KZn2BO3Br2 (space group R32, rhombohedral), O-site As (As_O), 1 in 12 | r2SCAN | computed largest gap near EF 1.998 eV | computed gap between the highest occupied and lowest unoccupied levels 1.125 eV; vs measured: undoped KZn2BO3Br2 (R32): optical gap = 5.93 eV (UV absorption)
CsAgO (space group I4/mmm) | r2SCAN+rVV10 | computed largest gap near EF 1.804 eV | computed gap between the highest occupied and lowest unoccupied levels 1.804 eV
stannite Cu2CdSiTe4 (space group I-42m), Se substituting for Te, 1 in 16 | r2SCAN | computed largest gap near EF 0.691 eV | computed gap between the highest occupied and lowest unoccupied levels 0.691 eV
post-perovskite MgGeO3 (space group Cmcm), Pt substituting for Ge, 1 in 6 | HSE06 | computed largest gap near EF 4.350 eV | computed gap between the highest occupied and lowest unoccupied levels 4.350 eV; vs measured: undoped MgGeO3 (Pbca): optical gap = 5.68 eV (polycrystal, 295 K, diffuse reflectance)
Sn3S4Se2, neutral vacancy on the Sn sublattice (V_Sn) in a sheet, 36-atom cell | HSE12 | computed largest gap near EF 1.855 eV | computed gap between the highest occupied and lowest unoccupied levels 1.855 eV
Al4CO4 (space group Cmc2_1, orthorhombic), Al-site Mn (Mn_Al) (site 3 of 3), 1 in 24 | HSE06 | computed largest gap near EF 2.401 eV | computed gap between the highest occupied and lowest unoccupied levels 2.401 eV | M_tot per cell 4 μ_B | maximum atom-resolved spin moment 3.637 μ_B
3R-LaCuO2, Cu-site Rh (Rh_Cu), 1 in 8 | DD-RSH-CAM (remark: doubtful) | computed largest gap near EF 3.648 eV
Ba2MgAs2 (space group Cmc21), Sr substituting for Ba (7-fold site), 1 in 12 | TASK | computed largest gap near EF 1.940 eV | computed gap between the highest occupied and lowest unoccupied levels 1.940 eV
CsSnSb (space group P3m1, trigonal) | HSE06 | computed largest gap near EF 0.436 eV | computed gap between the highest occupied and lowest unoccupied levels 0.436 eV
Cd2Zn3S2Se3 (space group Cm, monoclinic), neutral vacancy on the Zn sublattice (V_Zn) (next to 3 S and 1 Se), 30-atom cell | HSE06 (remark: doubtful: the moment doesn't fit the electron count, so bands are partly filled on this k-mesh) | computed largest gap near EF 1.855 eV | computed gap between the highest occupied and lowest unoccupied levels 0.000 eV | M_tot per cell 1 μ_B | maximum atom-resolved spin moment 0.270 μ_B
spinel GeCu2O4 (space group I41/amd), Ni substituting for Cu, 1 in 8 | HISS (remark: not the ground state) | computed largest gap near EF 4.134 eV | computed gap between the highest occupied and lowest unoccupied levels 4.134 eV | M_tot per cell 9 μ_B | maximum atom-resolved spin moment 1.760 μ_B
trigonal SbI3 | HSE06@PBE | computed largest gap near EF 2.728 eV | computed gap between the highest occupied and lowest unoccupied levels 2.728 eV; vs measured: band gap = 2.3 eV
Ag2CdSiS4 (space group Pmn2_1, orthorhombic), S-site Se (Se_S) (site 1 of 3), 1 in 16 | vdW-DF-C09 | computed largest gap near EF 1.063 eV | computed gap between the highest occupied and lowest unoccupied levels 1.063 eV; vs measured: undoped Ag2CdSiS4 (Pmn21): band gap = 2.56 eV (powder, diffuse reflectance)
SrAl2Te4 (space group P4/nbm, tetragonal), Al-site Pb (Pb_Al) (site 2 of 2), 1 in 8 | HSE06 | computed largest gap near EF 1.570 eV | computed gap between the highest occupied and lowest unoccupied levels 0.000 eV
macedonite (PbTiO3), Ti-site Cd (Cd_Ti), 1 in 8 | r2SCAN+rVV10 | computed largest gap near EF 2.271 eV | computed gap between the highest occupied and lowest unoccupied levels 0.000 eV
FrBrCl3 (space group P1, triclinic), neutral Br antisite on the Cl site (Br_Cl) (site 4 of 6), 30-atom cell | r2SCAN0 | computed largest gap near EF 4.614 eV | computed gap between the highest occupied and lowest unoccupied levels 4.614 eV
Ag2InAsTe4 (space group I-4, tetragonal) | r2SCAN | computed largest gap near EF 0.731 eV | computed gap between the highest occupied and lowest unoccupied levels 0.731 eV
Ba4B2N4O (space group Cmce), Cs substituting for Ba (10-fold site), 1 in 16 | vdW-DF-C09 | computed largest gap near EF 2.814 eV | computed gap between the highest occupied and lowest unoccupied levels 0.000 eV
InGaP2 (space group R3m) | HSE06 | computed largest gap near EF 1.531 eV | computed gap between the highest occupied and lowest unoccupied levels 1.531 eV; vs measured: InGaP2 (phase not stated): band gap = 1.86 eV (lattice-matched to GaAs; varies with ordering)
MgZnSiO4 (space group C2/m), neutral Mg vacancy (site 1 of 2), 28-atom cell | HSE06 | computed largest gap near EF 4.340 eV | computed gap between the highest occupied and lowest unoccupied levels 0.216 eV | M_tot per cell 2 μ_B | maximum atom-resolved spin moment 0.309 μ_B
Ag2O3 (space group Fdd2, orthorhombic), Ag-site In (In_Ag), 25% In | HSE06 | computed largest gap near EF 1.735 eV | computed gap between the highest occupied and lowest unoccupied levels 1.735 eV
fergusonite LuNbO4 (space group C2/c, monoclinic), Nb-site Mn (Mn_Nb), 25% Mn | HSE06 | computed largest gap near EF 3.378 eV | computed gap between the highest occupied and lowest unoccupied levels 3.378 eV | M_tot per cell 2 μ_B | maximum atom-resolved spin moment 1.717 μ_B
cubic pyrochlore Ca2Nb2O7, Nb-site Mo (Mo_Nb), 1 in 8 | HSE06 (remark: doubtful) | computed largest gap near EF 1.632 eV; vs measured: undoped Ca2Nb2O7 (phase not stated): band gap = 4.3 eV (powder)
Mg3Zn3S5Se (space group Cm, monoclinic) | SCAN | computed largest gap near EF 3.055 eV | computed gap between the highest occupied and lowest unoccupied levels 3.055 eV
Ba2LaTaO6 (space group C2/m, monoclinic) | HSE06 | computed largest gap near EF 5.112 eV | computed gap between the highest occupied and lowest unoccupied levels 5.112 eV
InGa2AlSe4 (space group P3m1, trigonal) | HSE06+D3(BJ) | computed largest gap near EF 1.553 eV | computed gap between the highest occupied and lowest unoccupied levels 1.553 eV
tetragonal GeO2, Ge-site W (W_Ge), 1 in 16 | HSE06 | computed largest gap near EF 1.747 eV | computed gap between the highest occupied and lowest unoccupied levels 0.889 eV | M_tot per cell 2 μ_B | maximum atom-resolved spin moment 1.062 μ_B; vs measured: undoped GeO2 (rutile, P42/mnm): band gap = 4.68 eV
γ-GaSe (space group R3m), Cr substituting for Ga (site 1 of 2), 1 in 14 | HSE06+D3(BJ) | computed largest gap near EF 0.681 eV | computed gap between the highest occupied and lowest unoccupied levels 0.604 eV | M_tot per cell 3 μ_B | maximum atom-resolved spin moment 3.335 μ_B; vs measured: undoped GaSe (R3m): band gap = 2.1 eV (Photoluminescence)
NaTaN2 (space group I-42d) | HSE06 | computed largest gap near EF 3.792 eV | computed gap between the highest occupied and lowest unoccupied levels 3.792 eV
Hg2Zn3S3Se2 (space group R3m, rhombohedral), neutral Se antisite on the S site (Se_S) (site 1 of 3), 40-atom cell | GW (G0W0 from r2SCAN) | computed largest gap near EF 0.624 eV | computed gap between the highest occupied and lowest unoccupied levels 0.624 eV
dolomite-type CaB2SnO6 | GW (G0W0 from r2SCAN) | computed largest gap near EF 6.748 eV | computed gap between the highest occupied and lowest unoccupied levels 6.748 eV
LaSc2BiO6 (space group Pmm2, orthorhombic) | TASK | computed largest gap near EF 4.502 eV | computed gap between the highest occupied and lowest unoccupied levels 4.502 eV